Calculated properties

ZnMg3O4 (C2/m) (C2/m order with 42% unlike pairs) was studied in DFT (PBEsol), where its calculated energy gap equals 2.99 eV. TiVS4 (P-3m1) (-0.8% biaxial strain in the (0001) plane) was studied in PBE+D3(BJ), where its calculated energy gap equals 0.00 eV. Bi2Te2Se (R-3m) (-1.5% biaxial strain in the (0001) plane) was studied in LDA (VWN) (remark: doubtful: the gap is so narrow that the bands may be crossed or inverted), where its calculated energy gap equals 0.10 eV. Experimentally, unstrained Bi2Te2Se (R-3m) has a band gap of 0.3 eV. Within GW (G0W0 from PBE), LiZnPO4 (I-4) is found to have a calculated energy gap of 7.04 eV. YTaO4 (P-4m2) (at 3 GPa) was studied in GW (G0W0 from PBE), where its calculated energy gap equals 3.80 eV. In experiments on YTaO4 (phase not stated) at ambient pressure, the optical gap is 5.0 eV (luminescence excitation spectrum). Within GW (G0W0 from PBE), HAlO2 (Cmc21) (+1.6% biaxial strain in the (010) plane) is found to have a calculated energy gap of 8.00 eV. Within DFT (PBEsol), Ta2O5 (Cmmm) (-0.8% uniaxial strain along [001]) is found to have a calculated energy gap of 2.15 eV. In experiments on unstrained Ta2O5 (phase not stated), the band gap is 3.9 eV. A 2D sheet of Sn2Ge2S4TeSe3 (-1.6% biaxial strain in its plane) was studied in DFT-LDA, where its calculated energy gap equals 0.00 eV. CdPSe3 (R-3) was studied in rev-vdW-DF2, where its calculated energy gap equals 1.05 eV. In the lab, it shows a band gap of 2.28 eV (rhombohedral). Within DFT-LDA, Zn2CdS3 (P3m1) (+3% uniaxial strain along [11-20], other dimensions held) is found to have a calculated energy gap of 1.19 eV. orthorhombic tridymite (silica) (C2221) was studied in HSE06@PBE, where its calculated energy gap equals 7.34 eV. In experiments on SiO2 (quartz, P3121), the band gap is 9.0 eV (approximate). Ni3RuSi8 (Cmmm) was studied in LAK, where its calculated energy gap equals 0.00 eV. Within AM05, In4P3As (Cm) (+1% biaxial strain in the (010) plane, other dimensions held) is found to have a calculated energy gap of 0.16 eV. Sn3Ge3SeS2Te3 (Cm) was studied in rev-vdW-DF2, where its calculated energy gap equals 0.52 eV. LiKSe (P4/nmm) (+1.6% uniaxial strain along [100], other dimensions held) was studied in r²SCAN+D3(BJ), where its calculated energy gap equals 3.28 eV. Within DFT (PBE), Sn4S5Se3 (Cm) (-0.5% biaxial strain in the (001) plane) is found to have a calculated energy gap of 0.56 eV. Measurements on unstrained SnS1.25Se0.75 (alloy, P-3m1) find an optical gap of 1.71 eV (300 K, piezoreflectance). Within HSE06 hybrid DFT, a 2D sheet of MoWTe4 (+1.6% biaxial strain in its plane) is found to have a calculated energy gap of 1.39 eV. Ga2Y (P6/mmm) (+1.5% uniaxial strain along [0001]) was studied in DFT-LDA, where its calculated energy gap equals 0.00 eV. As measured, unstrained Ga2Y (C32, P6/mmm) has a band gap of 0 eV (a metal, no gap). LaYN2 (P4/mmm) was studied in revTPSS, where its calculated energy gap equals 0.00 eV. Within PBE+D3, AlGaAsSb (R3m) (+2% biaxial strain in the (10-10) plane) (remark: doubtful: the gap is so narrow that the bands may be crossed or inverted) is found to have a calculated energy gap of 0.06 eV. AsTaO4 (Cmmm) (at 4.5 GPa) was studied in HSE06@PBE, where its calculated energy gap equals 1.68 eV. Within DFT-LDA, Ti2ZrBa3O9 (Amm2) (+1% biaxial strain in the (001) plane) is found to have a calculated energy gap of 2.03 eV. NaMnBi (P4/nmm) (+0.75% biaxial strain in the (110) plane) was studied in TASK, where its calculated energy gap equals 1.45 eV. Within r2SCAN meta-GGA, WPb3S6 (Fm-3m) is found to have a calculated energy gap of 0.00 eV. Sn3GeO4 (Cm) (at 2 GPa) was studied in HSE06@PBE, where its calculated energy gap equals 1.96 eV. SnSiO4 (F222) (-3% biaxial strain in the (001) plane) was studied in r2SCAN meta-GGA, where its calculated energy gap equals 2.88 eV. cubic perovskite strontium zirconate was studied in DFT (PBE), where its calculated energy gap equals 3.38 eV. Within AM05, Ni4GeSn (P-6m2) (at 7.5 GPa) is found to have a calculated energy gap of 0.00 eV. CuAu-type GaInAs2 was studied in HSE06+D3(BJ), where its calculated energy gap equals 0.39 eV. Experiment gives Ga0.5In0.5As (alloy, F-43m) a band gap of 0.72 eV (polycrystal, 300 K, direct, n = 5e16 to 2.5e18 cm-3, photoconductivity). SnZrBa2O6 (Fm-3m) was studied in optB88-vdW, where its calculated energy gap equals 3.43 eV. In experiments on BaZr0.5Sn0.5O3 (alloy, Pm-3m), the band gap is 4.2 eV (UV-vis diffuse reflectance at room temperature). Within PBEsol+D3(BJ), ZnMgO2 (Pmn21) is found to have a calculated energy gap of 1.60 eV. As measured, ZnMgO2 (alloy, P63mc) has a band gap of 4.5 eV (film). rhenium ditelluride (R3m) was studied in SCAN, where its calculated energy gap equals 0.00 eV.